DFT results

Q: What does DFT-r2SCAN give for CuPbAsO4 (P-1) (+0.75% biaxial strain in the (001) plane) (remark: doubtful: a label or description may not fit the structure that was computed)?
A: The a is 4.899 Å, the unit-cell parameter b is 5.882 Å, the lattice parameter c is 7.958 Å, the mass density is 6.287 g/cc, the minimum distance from As to its nearest neighbors is 1.683 Å and the strain component in the direction normal to (001) is -0.434 %.

Task: estimate the AM05 result for HfRh2Ni (P4/mmm).
Answer: electronic DOS in a window of about ±0.2 eV centered on the Fermi energy 1.015 states/eV per atom and average v_F 3.207 10⁵ m/s

Task: estimate the PBEsol+DMFT result for TiV2C2 (R-3m).
Answer: largest paramagnetic-state d-shell local moment at long times 0.094 μB, largest instantaneous d-shell magnetic moment 1.744 μB and ratio of the quasiparticle effective mass to the band mass 1.177

Task: estimate the DFT-HSE06 result for rhombohedral Ti2Ru3P2 (R3m, no. 160).
Answer: lowest zone-center optical phonon frequency (negative if imaginary) 156.5 cm^-1

Q: What does DFT-PBEsol give for tetragonal Mn4AlIn3 (I4/mmm, no. 139)?
A: The formation energy referenced to the P4/mmm phases of MnAl and MnIn is 45.37 meV per atom, the Hill-averaged Poisson ratio is 0.263, the longitudinal acoustic velocity (polycrystalline average) is 4.992 km/s, the v_t (polycrystal) is 2.832 km/s and the θ_D from elastic constants is 376.5 K.

Q: What does DFT-r2SCAN give for tetragonal MgZn4SSe4 (I-4m2, no. 119) (-2% strain applied along the [001] axis)?
A: The mean atomic volume is 22.6 Å³/atom.

Task: estimate the DFT-r2SCAN result for RhAl5 (P-62m).
Answer: mass density 4.422 g/cc, average distance from each atom to its closest neighbor 2.712 Å, a 4.803 Å, lattice parameter c 4.469 Å and ⟨d_NN⟩ (Rh site, 12-fold coordination) 2.745 Å

Task: estimate the DFT-r2SCAN result for cubic IrNi3 (Pm-3m, no. 221).
Answer: mass density 13.37 g/cc, average distance from each atom to its closest neighbor 2.529 Å, a 3.576 Å and ⟨d_NN⟩ (Ni site, 12-fold coordination) 2.529 Å

Task: estimate the DFT-PBEsol result for monoclinic Mg2AgZn2Hg (C2/m, no. 12) ((001) in-plane biaxial strain of +2.25%, no out-of-plane cell relaxation).
Answer: average distance from each atom to its closest neighbor 2.825 Å, minimum distance from Mg to its nearest neighbors 3.122 Å and longest Mg bond length in the first coordination shell 3.354 Å

Task: estimate the r²SCAN+rVV10 result for Hf2ZrTa3Ti6 (Cmmm) (on the lattice of Hf2ZrTa3Mn6).
Answer: electronic DOS in a window of about ±0.4 eV centered on the Fermi energy 1.302 states/eV per atom

Task: estimate the LDA+SOC result for cubic MnGa4 (Im-3m, no. 229) (pressurized to 8 GPa).
Answer: electronic DOS in a window of about ±0.4 eV centered on the Fermi energy 0.508 states/eV per atom, max. atomic spin moment m_s 0.684 μB and maximum magnitude of the site-projected orbital moment 0.003 μB
Experimentally, MnGa4 (cubic PtHg4 type, Im-3m) at ambient pressure has an ordered moment of 0.8 μB (for Mn, 1.5 K, neutron powder diffraction).

Q: What does DFT-PBEsol give for tetragonal SrMnRuP2 (I-4m2, no. 119) (remark: not the ground state)?
A: The lowest zone-center optical phonon frequency (negative if imaginary) is 113.7 cm^-1.

Task: estimate the DFT-HSE06 result for rhombohedral Mo2Ru4IrAl (R-3m, no. 166).
Answer: calculated electronic band gap 0.00 eV

Q: What does DFT-r2SCAN give for γ-MoC (P-6m2) (+2% biaxial strain in the (0001) plane, other dimensions held)?
A: The electronic DOS in a window of about ±0.2 eV centered on the Fermi energy is 0.210 states/eV per atom, the average v_F is 5.607 10⁵ m/s, the strain energy per atom is 21.00 meV per atom and the average in-plane normal stress (+ tensile, − compressive) is 15.56 GPa.

Q: What does r²SCAN+D3(BJ) give for trigonal TiPt2S3Se3 (P3m1, no. 156) (constrained to the HfPt2S3Se3 lattice) (remark: without LO-TO splitting)?
A: The highest Γ-point phonon frequency is 329 cm^-1.

Q: What does DFT-HSE06 give for Sc4Au3In (R-3m) (at 1.5 GPa)?
A: The electronic DOS in a window of about ±0.2 eV centered on the Fermi energy is 0.491 states/eV per atom.

Task: estimate the DFT-r2SCAN result for hexagonal Ga2Sb (P63/mmc, no. 194) (+2.4% strain applied along the [0001] axis) (remark: doubtful).
Answer: strain energy per atom 2.450 meV per atom

Task: estimate the DFT-PBEsol result for orthorhombic K2PtP2 (Cmcm, no. 63) (remark: doubtful).
Answer: m_e* 0.15 mₑ

Q: What does DFT-PBEsol give for half-Heusler NbIrGe (F-43m)?
A: The mean atomic volume is 17.6 Å³/atom.
Experiment gives NbIrGe (Pnma) a volume of 15.52 Å³/atom (diffraction).

Task: estimate the MACE-MPA-0 (machine-learned potential) result for monoclinic K3RbLi2Bi2 (Pm, no. 6).
Answer: v_t (polycrystal) 1.388 km/s and θ_D from elastic constants 136.5 K

Task: estimate the DFT-PBEsol result for cubic MgPtPdAl (F-43m, no. 216).
Answer: K_0 153 GPa

Q: What does r²SCAN+SOC give for Sn5Pb3Si2 (Cm) (remark: doubtful: it includes the strain energy of another functional's geometry)?
A: The E_f is 0.17 eV/atom.

Task: estimate the DFT-HSE06 result for TiNb2Mo3 (Cmm2) (+3.6% biaxial strain in the (100) plane).
Answer: mean atomic volume 17.1 Å³/atom

Task: estimate the DFT-PBEsol result for tetragonal WAu3 (P4/nmm, no. 129).
Answer: E_f 0.19 eV/atom

Q: What does PET-MAD-S 1.6 (machine-learned potential) give for CsYW2O8 (P-3m1) (remark: without LO-TO splitting)?
A: The highest Γ-point phonon frequency is 968 cm^-1.

Q: What does HISS+SOC give for trigonal Pb2NH (P-3m1, no. 164)?
A: The electronic DOS in a window of about ±0.2 eV centered on the Fermi energy is 0.195 states/eV per atom and the average v_F is 6.770 10⁵ m/s.

Q: What does MACE-MPA-0 (machine-learned potential) give for tetragonal AgFeI4 (I-4, no. 82) (remark: not the ground state)?
A: The mean atomic volume is 42.7 Å³/atom.

Q: What does DFT-HSE06 give for wolframite-type NiMoO4 (P2/c) (remark: not the ground state)?
A: The lowest zone-center optical phonon frequency (negative if imaginary) is 100.8 cm^-1.

Task: estimate the SevenNet-l3i5 (machine-learned potential) result for LuLaO2 (R-3m).
Answer: K_0 111 GPa

Q: What does DFT-PBEsol give for SnPb5Si2 (Amm2) (remark: without LO-TO splitting)?
A: The highest Γ-point phonon frequency is 283 cm^-1.

Q: What does WC give for Ti2N (P-3m1)?
A: The electronic DOS in a window of about ±0.2 eV centered on the Fermi energy is 1.076 states/eV per atom and the average v_F is 2.109 10⁵ m/s.

Q: What does r²SCAN+D3(BJ) give for trigonal ZrNb2MoS8 (P3m1, no. 156)?
A: The mean atomic volume is 19.9 Å³/atom.